Calculated properties

Compound & Symmetry & Case & measured & Functional & Result \\
\hline
Sn2HfS4Se2 & #12 & - & - & r2SCANh & calculated smallest direct gap 1.470 eV \\
distrontium stannate & #138 & - & Sr2SnO4 (Cmce): optical gap 4.6 eV (roughly, at an unstated temperature, by optical absorption) & LC-ωPBE & calculated smallest direct gap 10.07 eV \\
Zr2N2Te & #71 & - & - & DFT-HSE06 & calculated smallest direct gap 1.325 eV; median photon energy hν for optical transitions 5.311 eV \\
LuSbO4 & #14 & on the lattice of LuBiO4 & - & DD-RSH-CAM & calculated smallest direct gap 5.033 eV \\